Simulation summary

We ran r²SCAN on a zirconium-on-bismuth substitution (Zr_Bi) in YBiO3 in C2/c, monoclinic (1 in 8) and found that its calculated widest gap near the Fermi level is 2.322 eV and its calculated gap between filled and empty levels is 0.000 eV. As measured, YBiO3 (defective fluorite-type cubic, Fm-3m) has a smallest direct gap of 3.6 eV (film, spectroscopic ellipsometry and optical transmission).

We ran HLE16 on a neutral Li interstitial in RbMgBO3 in P213 (24-atom cell) and found that its calculated widest gap near the Fermi level is 3.976 eV and its calculated gap between filled and empty levels is 1.806 eV.

We ran HSE on a tellurium-on-sulfur substitution (Te_S) (site 1 of 3) in Cd2Zn4S3Se3 in P3m1, trigonal (1 in 12) and found that its calculated widest gap near the Fermi level is 1.748 eV and its calculated gap between filled and empty levels is 1.748 eV.

When 2H-molybdenum(IV) sulfide in P63/mmc, hexagonal is calculated with MN15-L, the calculated widest gap near the Fermi level is 1.006 eV and the calculated gap between filled and empty levels is 1.006 eV.

We ran RS-DDH on two-layer pseudowollastonite (monocalcium silicate) in C2/c, monoclinic and found that its calculated widest gap near the Fermi level is 8.298 eV and its calculated gap between filled and empty levels is 8.298 eV.

When NaMnBi in P4/nmm, tetragonal is calculated with GGA-PBEsol, the calculated widest gap near the Fermi level is 0.312 eV and the calculated gap between filled and empty levels is 0.312 eV.

We ran r²SCAN on a two-dimensional crystal of HfNAt and found that its calculated widest gap near the Fermi level is 1.571 eV and its calculated gap between filled and empty levels is 1.571 eV.

When an aluminum-on-molybdenum substitution (Al_Mo) in 2H-molybdenum(IV) telluride in P63/mmc, hexagonal (1 in 8) is calculated with DFT-LDA, the calculated widest gap near the Fermi level is 0.254 eV and the calculated gap between filled and empty levels is 0.000 eV. In the lab, undoped MoTe2 (P63/mmc) shows a band gap of 0.94 eV (room-temperature photoluminescence).

When SnGeSi6 in P3m1 is calculated with HSE, the calculated widest gap near the Fermi level is 0.482 eV and the calculated gap between filled and empty levels is 0.482 eV.

We ran HSE on neutral aluminum on the gallium site (Al_Ga) (site 1 of 2) in InGaAl2N4 in P3m1, trigonal (48-atom cell) and found that its calculated widest gap near the Fermi level is 2.233 eV and its calculated gap between filled and empty levels is 2.233 eV.

When Cs2SnSb2 in C2/c, monoclinic is calculated with RS-DDH, the calculated widest gap near the Fermi level is 1.472 eV and the calculated gap between filled and empty levels is 1.472 eV.

When a chromium-on-tin substitution (Cr_Sn) in distrontium stannate (Sr2SnO4) in P42/ncm, tetragonal (1 in 4) is calculated with r²SCAN, the calculated widest gap near the Fermi level is 1.186 eV and the calculated gap between filled and empty levels is 0.617 eV. Measurements on undoped Sr2SnO4 (Cmce) find an optical gap of 4.6 eV (roughly, at an unstated temperature, by optical absorption).

When a neutral H interstitial in RbCdInCl6 in P312 (27-atom cell) is calculated with HSE, the calculated widest gap near the Fermi level is 2.884 eV, the calculated gap between filled and empty levels is 1.133 eV, the net spin moment of the cell is 1 μB and the largest spin moment on one atom is 0.341 μB.

We ran N12-SX on neutral cadmium on the gallium site (Cd_Ga) in CdGa2SiO6 in P-3m1, trigonal (40-atom cell) and found that its calculated widest gap near the Fermi level is 2.099 eV, its calculated gap between filled and empty levels is 0.000 eV, its net spin moment of the cell is 1 μB and its largest spin moment on one atom is 0.299 μB.

When a manganese-on-tantalum substitution (Mn_Ta) in 6H-Ba4Ta2O9 in P63/m, hexagonal (1 in 4) is calculated with HSE, the calculated widest gap near the Fermi level is 2.177 eV, the calculated gap between filled and empty levels is 1.571 eV, the net spin moment of the cell is 2 μB and the largest spin moment on one atom is 2.085 μB.

We ran revPBE0 on a neutral missing nitrogen atom (V_N) (next to 3 Al and 1 Sc) in Sc2GaAl5N8 in Cm, monoclinic (32-atom cell) and found that its calculated widest gap near the Fermi level is 1.662 eV and its calculated gap between filled and empty levels is 0.000 eV.